First-principles data

Q: What does DFT-HSE06 give for NaLiNi2O4 [P-1, no. 2]?
A: The mean atomic volume is 9 Å³/atom.

Q: What does DFT-PBEsol give for BiGaF6 [R-3, no. 148] ((11-20) plane strained biaxially by +1%)?
A: The mean atomic volume is 16 Å³/atom.

Q: What does PET-OMAD-S (machine-learned potential) give for barium zinc oxide (BaZnO2) [Cmcm, no. 63]?
A: The mean atomic volume is 15 Å³/atom.
When BaZnO2 (P3121) is measured, the volume is 16.84 Å³/atom (diffraction).

Task: estimate the GAM result for silver bismuthate (AgBiO3) [C2/m, no. 12].
Answer: mean atomic volume 17 Å³/atom
Measurements on AgBiO3 (R-3) find a volume of 14.81 Å³/atom (diffraction).

Task: estimate the PBEsol+D3(BJ) result for K2TlBiI4Br2 [P1, no. 1] (remark: doubtful: it relaxed to a cell whose proportions differ from the given one's by over 8%).
Answer: mean atomic volume 40 Å³/atom

Q: What does DFT-PBEsol give for Si4GeSn3 [Pmm2]?
A: The mean atomic volume is 25 Å³/atom.

Task: estimate the TPSS result for TaPt2Ni [I4/mmm, no. 139].
Answer: mean atomic volume 15 Å³/atom

Q: What does DFT-PBEsol give for HgZn3Te4 [P3m1, no. 156]?
A: The mean atomic volume is 29 Å³/atom.

Q: What does DFT-r2SCAN give for Al4BAs3P2 [R3m, no. 160]?
A: The mean atomic volume is 20 Å³/atom.

Task: estimate the vdW-DF2 result for RuCo3Al4 [P4/mmm].
Answer: mean atomic volume 13 Å³/atom

Task: estimate the DFT-PBEsol result for Ti2W [I4/mmm, no. 139] ((001) plane strained biaxially by -1.5%).
Answer: mean atomic volume 16 Å³/atom

Q: What does DFT-HSE06 give for Sc4Mo4Sn3Ge [I4mm, no. 107]?
A: The mean atomic volume is 19 Å³/atom.

Q: What does HSE06+D3(BJ) give for GaPGeS [P3m1, no. 156]?
A: The mean atomic volume is 21 Å³/atom.

Q: What does PET-OMAD-S (machine-learned potential) give for Mg2FeH6 [Fm-3m] (at 20 GPa)?
A: The mean atomic volume is 6 Å³/atom.
Experimentally, Mg2FeH6 (Fm-3m) at ambient pressure has a volume of 7.38 Å³/atom (diffraction).

Task: estimate the PET-OMAD-S (machine-learned potential) result for InSnSb [F-43m, no. 216].
Answer: mean atomic volume 31 Å³/atom

Q: What does optB88-vdW give for Ba2Te2SeS [P1, no. 1]?
A: The mean atomic volume is 37 Å³/atom.

Task: estimate the optB88-vdW result for IrPt2 [I4/mmm, no. 139].
Answer: mean atomic volume 15 Å³/atom

Task: estimate the DFT-PBEsol result for NbIr2Al [Fm-3m, no. 225].
Answer: mean atomic volume 15 Å³/atom

Task: estimate the DFT-HSE06 result for Sr3Ag2Zn2P4 [P-3m1, no. 164].
Answer: mean atomic volume 22 Å³/atom

Task: estimate the PET-MAD-S 1.6 (machine-learned potential) result for ScZrIn6 [P4/mmm].
Answer: mean atomic volume 22 Å³/atom

Task: estimate the r2SCAN-L result for Nb2Ni3Co [R-3m] (at 7.5 GPa).
Answer: mean atomic volume 12 Å³/atom

Task: estimate the DFT-HSE06 result for ZnV2O6 [C2].
Answer: mean atomic volume 14 Å³/atom

Task: estimate the mBEEF result for Al2CS [P-4m2, no. 115].
Answer: mean atomic volume 15 Å³/atom

Q: What does SevenNet-0 (machine-learned potential) give for LaSeO3F [P-1, no. 2]?
A: The mean atomic volume is 20 Å³/atom.

Q: What does DFT (LDA) give for TaAs [I41md] (at 8 GPa)?
A: The mean atomic volume is 16 Å³/atom.

Q: What does SCAN+rVV10 give for NbMnAl2 [Imm2, no. 44]?
A: The mean atomic volume is 14 Å³/atom.

Q: What does Stillinger-Weber (force field) give for CdZn2S3 [I-4m2, no. 119] ((001) plane strained biaxially by +2.25%)?
A: The mean atomic volume is 22 Å³/atom.

Task: estimate the rVV10 result for ZrTa3Ge4Te4 [I4mm, no. 107].
Answer: mean atomic volume 23 Å³/atom

Q: What does MACE-MPA-0 (machine-learned potential) give for Ta3Ni [Pm-3n, no. 223]?
A: The mean atomic volume is 16 Å³/atom.

Q: What does r2SCAN+rVV10 give for Nb5Mo [Cmmm, no. 65]?
A: The mean atomic volume is 17 Å³/atom.

Task: estimate the DFT-HSE06 result for TaRh [P4/nmm, no. 129].
Answer: mean atomic volume 16 Å³/atom

Task: estimate the PET-OMat-S+D3(BJ) (machine-learned potential) result for PtSSe [C2/m, no. 12] ((100) plane strained biaxially by +2.4%).
Answer: mean atomic volume 21 Å³/atom